Formula; Space group; System; Theory; Remark; Result; lab value
In2GaAl3P6; P31m; -; r2SCAN; -; static dielectric constant 10.7; -
tetragonal AlVSc₂N; P4/mmm; -; HSE06; -; net magnetic moment 0.44 μB/atom; -
cubic Al₄LaY; F-43m; -; r2SCAN; -; theoretical band gap 0.00 eV; -
monoclinic BaSF; C2/m; -; PBEsol; without LO-TO splitting; highest zone-center phonon frequency 497 cm-1; -
stannite-type SnHgCu₂Te₄; -; biaxial ε_∥ = +0.75%, (001) plane; PET-MAD-S 1.6 (machine-learned potential); -; lowest optical phonon at the zone centre (negative if imaginary) 40.71 cm⁻¹; -
monoclinic AlBi₂O₄F; C2/m; -; PBEsol; -; mean electron effective mass 0.71 m_e; -
tetragonal Pb₄S₂SeTe; I-4m2; at 0.5 gigapascals; HSE06; -; change in volume -0.970 %; -
trigonal Sc₃GeS₂; P-3m1; -; HSE06; -; theoretical band gap 0.00 eV; -
orthorhombic PtRhFeV; Pmmm; ε_[001] = +1%, uniaxial; PBEsol+SOC; doubtful; "density of states within about 0.2 eV of the Fermi level 0.578 states/eV per atom; largest spin moment on one atom 2.615 μB; largest orbital moment on one atom, in size 0.057 μB"; -
triclinic PbZr₂Ca₂GeO₁₀; P1; -; r2SCAN+rVV10; doubtful: it includes the strain energy of another functional's geometry; energy of mixing from CaZrGeO5 and CaZrPbO5 in the P-1 structure 18.94 meV/atom; -
Sb4AlNAs4; I-4; +1% uniaxial strain along [110]; PET-OMAD-S (machine-learned potential); doubtful: the cells may differ in a second way, such as a distortion that only some of them made, so their differences needn't come from the stated change; "energy relative to the unstrained cell -0.008 meV/atom; uniaxial stress, positive in tension 0.182 GPa"; -
RbMgAgTe2; I-4m2; -; LDA; -; mean electron effective mass 0.15 m_e; -
hexagonal MgSr₅; P-62m; in the unit cell of Ca₅Mg; r2SCAN; doubtful: the average over energy may be far from the value at the Fermi level itself, and can even change the other way; density of states within about 0.2 eV of the Fermi level 0.874 states/eV per atom; -
PbSnS3; C2/m; -; PBEsol; doubtful: the gap is so narrow that the bands may be inverted; mean electron effective mass 0.28 m_e; -
monoclinic Hf₂ZrCaO₇; C2; -; DSH; -; theoretical smallest direct gap 7.803 eV; -
trigonal Zn₃Be₃S₅Se; P3m1; -; PBEsol; without LO-TO splitting; highest zone-center phonon frequency 621 cm-1; -
trigonal Al₃In₃PAs₅; P3m1; -; r2SCAN; -; volume 25.1 Å³/atom; -
hexagonal scandium monotelluride; P-6m2; -; HSE06; -; volume 25.1 Å³/atom; ScTe (P63/mmc): volume 24.71 Å³/atom (293 K, diffraction)
orthorhombic Ir₂Sc₃Hf; Fmm2; in the unit cell of HfSc₃Co₂; r2SCAN; -; density of states within about 0.2 eV of the Fermi level 1.004 states/eV per atom; -
rhombohedral AlCoF₆; R-3; -; rev-vdW-DF2; -; net magnetic moment 0.50 μB/atom; -
tetragonal In₄N₂PAs; P-42m; -; PBEsol; -; volume 20.5 Å³/atom; -
WN; Cm; -; MS-PBEl; -; density of states within about 0.2 eV of the Fermi level 0.122 states/eV per atom; -
tetragonal Ni₄Ir; I4/m; -; PBEsol; without LO-TO splitting; highest zone-center phonon frequency 270 cm-1; -
titania(B); -; ε_[001] = +0.5%, uniaxial; r2SCAN+D3(BJ)-ATM; -; "mean electronic relative permittivity 5.527; long-wavelength refractive index (mean over directions) 2.351"; "unstrained TiO2 (P42/mnm): electronic permittivity 6.34 (average over crystal directions); unstrained TiO2 (phase not stated): refractive index 2.71"
cubic ordered Ba₀.₇₅Ca₀.₂₅; Pm-3m; -; BEEF-vdW; -; "density of states within about 0.2 eV of the Fermi level 1.913 states/eV per atom; mean Fermi velocity 1.850 10⁵ m/s"; -
monoclinic Ta₂LuLaO₈; C2; -; PBEsol; -; static dielectric constant 21.8; -
orthorhombic AgCs₂As; Cmcm; -; r2SCAN+D4; -; volume 36.4 Å³/atom; -
hexagonal Cs₃P; P6/mmm; -; r2SCAN50; -; theoretical band gap 1.02 eV; -
monoclinic nickel monoaluminide; C2/m; -; r2SCAN; -; bulk modulus 169 GPa; NiAl (Pm-3m): bulk modulus 158 GPa
In2Ga2AlAs5; Imm2; on the lattice of In2Ga2AlSb5; r2SCAN; -; lowest optical phonon at the zone centre (negative if imaginary) 53.22 cm⁻¹; -
orthorhombic Ga₂In₂P₃Sb; Amm2; -; r2SCAN+SOC; -; formation energy -0.32 eV/atom; -
NaBaHgSb; F-43m; -; PET-OMAD-S (machine-learned potential); -; "shear modulus (Hill average) 11.49 GPa; Young's modulus (Hill average) 30.31 GPa; elastic constant C11 48.69 GPa; elastic constant C12 17.54 GPa; elastic constant C44 9.36 GPa; Poisson's ratio (Hill average) 0.319"; -